Crystal & Space group & Case & Method & Result & measured \\
\hline
LiGaSSe & Pmn2_1, #31 & substitutional As on the Se site, with 12.5% arsenic & PBEsol & lattice parameter a 3.802 angstrom; unit-cell edge length b 8.339 angstrom; c lattice constant 5.473 angstrom; mean distance between the dopant and its 4 nearest neighbours 2.477 angstrom; ΔV_atom/V_atom -0.065 % & - \\
AuCuSn2 & P-3m1, #164 & substitutional Hg on the Au site, with 16.7% mercury & PBEsol & lattice parameter a 4.261 angstrom; c lattice constant 5.242 angstrom; mean distance between the dopant and its 8 nearest neighbours 2.857 angstrom; ΔV_atom/V_atom 1.554 % & - \\
Mg2CdZnO4 & Cm, #8 & - & r2SCAN & lattice parameter a 20.25 angstrom; unit-cell edge length b 3.079 angstrom; c lattice constant 5.383 angstrom & - \\
RhCo & R-3m, #166 & substitutional Ag on the Rh site, 1/16 substitution & PBE & lattice parameter a 2.651 angstrom; c lattice constant 12.77 angstrom; mean distance between the dopant and its 12 nearest neighbours 2.680 angstrom; ΔV_atom/V_atom 0.860 % & - \\
cubic aluminum antimonide & - & - & PBEsol & lattice parameter a 6.168 angstrom; ρ 4.210 g/cm3; average distance from each atom to its closest neighbor 2.671 angstrom; average distance from Sb to its 4 nearest neighbors 2.671 angstrom & a = 6.136 Å (zincblende, 298 K), density 4.26 g/cm³ (300 K) \\
HfTaC2 & R-3m & W substituting for Ta, 25% W & PBE & lattice parameter a 3.204 angstrom; c lattice constant 15.78 angstrom; mean distance between the dopant and its 6 nearest neighbours 2.231 angstrom; ΔV_atom/V_atom -1.030 % & - \\
pyrite-type SnO2 & Pa-3 & - & PBEsol & lattice parameter a 5.117 angstrom; ρ 7.470 g/cm3; average distance from each atom to its closest neighbor 2.090 angstrom; average distance from Sn to its 6 nearest neighbors 2.090 angstrom & SnO2 (cassiterite, P42/mnm): density 6.9 g/cm³ (average for mineral) \\
Mg4ZnO5 & R-3m, #166 & substitutional Ag on the Zn site, 1/4 substitution & r2SCAN & lattice parameter a 2.992 angstrom; c lattice constant 36.75 angstrom; mean distance between the dopant and its 6 nearest neighbours 2.247 angstrom; ΔV_atom/V_atom 1.686 % & - \\
LiAg3O2 & Ibam, #72 & - & PBE & lattice parameter a 6.065 angstrom; unit-cell edge length b 10.01 angstrom; c lattice constant 5.733 angstrom; ρ 6.922 g/cm3; average distance from each atom to its closest neighbor 2.098 angstrom; average distance from Li to its 4 nearest neighbors 2.051 angstrom & a = 5.974, b = 9.945, c = 5.694 Å (diffraction, on the paper's own axes), density 7.04 g/cm³ \\
Au4In7Sn & P-43m & - & PBE & lattice parameter a 6.707 angstrom & - \\
HfZrO4 & Cmmm & - & r2SCAN & lattice parameter a 6.842 angstrom; unit-cell edge length b 6.858 angstrom; c lattice constant 3.233 angstrom; ρ 7.307 g/cm3; average distance from each atom to its closest neighbor 2.085 angstrom; shortest interatomic distance d_min 2.077 angstrom & - \\
Co2NiAl & I4/mmm & Pd substituting for Ni, 1 in 8 & PBEsol & lattice parameter a 3.536 angstrom; c lattice constant 7.094 angstrom; mean distance between the dopant and its 12 nearest neighbours 2.551 angstrom; ΔV_atom/V_atom 1.478 % & - \\